Sn₃GeO₈ (space group Immm, #71); r2SCAN; ΔHf -1.82 eV per atom
GaAlSb₂ (space group R3m, #160); HSE06; ΔHf -0.27 eV per atom
CaCd₂P₂ (space group P-3m1, #164); r2SCAN; ΔHf -0.72 eV per atom
SrIn₃Ga (space group I4mm, #107); r2SCAN; ΔHf -0.42 eV per atom
CuMnVO₄ (space group Cmcm, #63); HSE06; ΔHf -1.92 eV per atom
AsTeSe₂ (space group P1, #1); HSEsol; ΔHf -0.04 eV per atom
cubic Na₂WO₄; HSE06; ΔHf -2.16 eV per atom [observed: formation enthalpy = -370.2 kcal/mol, or -2.293 eV/atom (298 K)]
Ti₄CrGe₃ (space group P-31m, #162); r2SCAN; ΔHf -0.62 eV per atom
laffittite (AgHgAsS₃); r²SCAN+rVV10; ΔHf -0.20 eV per atom
BaAuSn (space group Imm2, #44); r²SCAN+rVV10; ΔHf -0.81 eV per atom
Fe3Ir (space group Fm-3m); r2SCAN; ΔHf -0.16 eV per atom
NaI₃O₈ (space group P-4, #81); r2SCAN; ΔHf -0.54 eV per atom
CaCu3Ge2 (space group C2/m); r2SCAN; ΔHf -0.28 eV per atom
Ni₂V₄O₉ (space group Cc, #9); r²SCAN+U; ΔHf -2.15 eV per atom
Nb₂CP (space group P6₃/mmc, #194); r2SCAN; ΔHf -0.89 eV per atom
Y₃SbO₇ (space group Cmcm, #63); r2SCAN; ΔHf -3.25 eV per atom
CsZnAuSe2 (space group Cmme); r2SCAN; ΔHf -0.89 eV per atom
BaCuGa (space group P2₁3, #198); r2SCAN; ΔHf -0.34 eV per atom
LuCuO₃ (space group Pnma, #62); r²SCAN+U+rVV10; ΔHf -2.27 eV per atom
Y₆CN₂ (space group C2/m, #12); r2SCAN; ΔHf -0.96 eV per atom
BaCu₃O₄ (space group Cmmm, #65); r²SCAN+U; ΔHf -1.35 eV per atom
La₅PdSe₄ (space group I4/mmm, #139); r²SCAN+rVV10; ΔHf -1.95 eV per atom
MgGeAs2 (space group I-42d); r2SCAN; ΔHf -0.36 eV per atom
Ba2Ge5Si3O18 (space group P-6); r2SCAN; ΔHf -2.47 eV per atom
Ta₂Te₂Se (space group P2₁/m, #11); r2SCAN; ΔHf -0.53 eV per atom
LiMg2GaSe4 (space group I-42m); r²SCAN+rVV10; ΔHf -1.24 eV per atom
ZrHSe (space group P-6m2, #187); r²SCAN+rVV10; ΔHf -1.04 eV per atom
BaSrZrNbO₆ (space group F-43m, #216); r2SCAN; ΔHf -3.31 eV per atom
Li₂Sr₃Bi₃ (space group Cmcm, #63); r²SCAN+rVV10; ΔHf -0.92 eV per atom
PrPd₃Sb₂ (space group C2/m, #12); r2SCAN; ΔHf -0.84 eV per atom
Bi2WO6 (space group Aea2); r2SCAN; ΔHf -1.84 eV per atom [observed: Bi2WO6 (Pca21): formation enthalpy = -1441 kJ/mol (oxide-melt solution calorimetry)]
Sc₂Rh₃Zn (space group P-3m1, #164); r2SCAN; ΔHf -0.94 eV per atom